* thallium niobium oxide Tl3NbO4 (P-3): r2SCAN+rVV10 density 7.37 g/cm³, energy above competing phases 30 meV/atom, cohesive energy 4.85 eV/atom
* lithium strontium bromide LiSrBr3 (Cmcm): r2SCAN+rVV10 volume 26.3 Å³/atom
* indium aluminum sulfide InAlS3 (Cmc21): HSE06 calculated least direct gap 3.11 eV
* Tb2RuIn (Fm-3m): r2SCAN volume 22.9 Å³/atom
* delafossite CuInO2 (R-3m): an optimally tuned hybrid with spin-orbit coupling calculated band gap 2.28 eV
* cubic perovskite TlCdF3: rev-vdW-DF2 magnetic moment 0.00 μB/atom
* lutetium gallium telluride LuGaTe2 (Fd-3m): PBEsol, Reuss's bound at 300 K Reuss bulk modulus at 300 K by PBEsol 37.6 GPa
* scandium rhenium silicide ScReSi (P-62m): r2SCAN volume 15.8 Å³/atom
* NaLiW2N2F8 (P1): PBE density 4.51 g/cm³, energy above competing phases 13 meV/atom, cohesive energy 5.05 eV/atom
* Sr2GaSi3 (P-6m2): r2SCAN density 3.91 g/cm³, energy above competing phases 24 meV/atom, cohesive energy 3.87 eV/atom, states at Fermi level 0.39 per eV per atom
* Li2AgH2 (I4/mmm): r2SCAN volume 10.0 Å³/atom
* sodium tin phosphide NaSnP (P63mc): r2SCAN+rVV10 volume 25.1 Å³/atom
* potassium chromium tin selenide KCrSnSe4 (Pm): r2SCAN+rVV10 magnetic moment 0.00 μB/atom
* Nb2C (P-3m1): PBEsol resistivity at 300 K of a square wire 8 nm wide 62.0 μΩ cm
* Ca-Y-Mg compound CaYMg2 (Fm-3m): r2SCAN density 2.52 g/cm³, energy above competing phases 30 meV/atom, cohesive energy 2.48 eV/atom, states at Fermi level 0.76 per eV per atom
* sodium strontium copper phosphide NaSrCu2P2 (P-6m2): r2SCAN volume 19.8 Å³/atom
* MgGePCl3 (Pm): r2SCAN+rVV10 formation energy -1.33 eV/atom
* lead sulfide PbS (Cmcm): PBEsol electronic permittivity 15.55, lowest optical vibration at Γ 30 cm⁻¹, highest vibration at Γ, with the longitudinal shift 252 cm⁻¹ [observed: PbS (Fm-3m): electronic permittivity = 17 (298 K)]
* tantalum oxide TaO2 (P21/c), temperature: 300: Boltzmann equation in PET-MAD, on a structure that the potential relaxed and DFT didn't share of the lattice thermal conductivity that is tunnelling between modes at 300 K by the Boltzmann equation in a learned potential 4 %, share of the heat-carrying phonons' scattering that is by four-phonon collisions at 300 K by the Boltzmann equation in a learned potential 4 %, free path beyond which half of the heat is carried at 300 K by the Boltzmann equation in a learned potential 20.2 nm
* AlOCl (Pmmn): vdW-DF3-opt2 magnetic moment 0.00 μB/atom
* zirconium indium nitride Zr3InN (Cmcm), wavelength: 633, thickness: 10: PBEsol yellowness b* 3, chroma C* 3, share of sunlight that a flat surface absorbs 47 %, transmittance of daylight through a film 10 nm thick 24 %, width of the hyperbolic range of photon energy 0.00 eV, contrast of the reflectance between polarisations at 633 nm 6 points
* rocksalt SnTe: r2SCAN+rVV10 shear modulus 32 GPa, Young's modulus 78 GPa [observed: shear modulus = 20.8 GPa (isotropic average of measured elastic constants), Young's modulus = 51.2 GPa (ultrasonic pulse echo)]
* Rb2SbF5 (Cmcm): r2SCAN, of the electrons alone, at long wavelengths refractive index 1.524, birefringence 0.052
* Y2B3C2 (Cmmm): r2SCAN density 4.59 g/cm³, energy above competing phases 2 meV/atom, states at Fermi level 0.29 per eV per atom